DFT results

crystal; symmetry; system; method; remark; result; observed
Sn2Zn2SSe3; R3m, rhombohedral; -; r2SCAN+rVV10; doubtful: the gap is so narrow that the bands may be inverted; m_h* (harmonic average over directions) 0.545 m_0; -
Te (tellurium); P3121, trigonal; under uniaxial strain of -1% in the [0001] direction; PBEsol; doubtful: it relaxed to a cell whose proportions differ from the given one's by over 8%; calculated smallest valence-to-conduction band gap at the same k-point 0.044 eV; unstrained Te (hexagonal, P3121): band gap 0.33 eV
Ba3Mg2As4; C2/m, monoclinic; -; PET-MAD-S 1.6 (machine-learned potential); -; lowest optical-branch frequency at the BZ center (negative for an imaginary mode) 63.78 1/cm; -
Sr2PtP; Amm2; -; HSE06; without LO-TO splitting; highest optical phonon frequency at Γ 294 1/cm; -
scheelite-type scandium orthovanadate; -; biaxial ε_∥ = +1.5%, (001) plane; r²SCAN; -; calculated smallest valence-to-conduction band gap at the same k-point 2.751 eV; unstrained ScVO4 (I41/amd): optical gap 3.49 eV (77 K, lowest band of the luminescence excitation spectrum)
VZn3; Cmcm; -; HSEsol; -; magnetization M 0.36 μB per atom; -
K2H2Te; C2/c; -; MACE-MPA-0 (machine-learned potential); -; volume per atom 28.1 Å3/atom; -
LiTlTiF6; P312, trigonal; -; PET-OMat-S (machine-learned potential); -; bulk modulus B_0 26 GPa; -
HfTiAl4; F-43m; -; PET-MAD-S 1.6 (machine-learned potential); -; lowest optical-branch frequency at the BZ center (negative for an imaginary mode) 160.2 1/cm; -
LiSi2As3; Imm2, orthorhombic; -; r2SCAN-L; -; calculated band gap E_g 0.30 eV; -
YSeF (yttrium selenide fluoride); P4/nmm, tetragonal; -; PBEsol; -; volume per atom 20.6 Å3/atom; YSeF (Pnma): volume 21.28 Å³/atom (diffraction)
TaZnRhAl; F-43m, cubic; -; r²SCAN; -; enthalpy of formation -0.37 eV per atom; -
MoPAs; Cmc21, orthorhombic; -; MACE-MPA-0 (machine-learned potential); -; enthalpy of formation -0.38 eV per atom; -
AgCuZnSnSe4; I-4, tetragonal; -; LDA; -; volume per atom 23.5 Å3/atom; -
HfZrSnC; P-6m2, hexagonal; -; HSE06; -; density of states within about 0.2 eV of the Fermi energy 0.293 states/eV per atom; -
Cu3Co; R-3m, rhombohedral; -; r²SCAN; -; magnetization M 0.46 μB per atom; -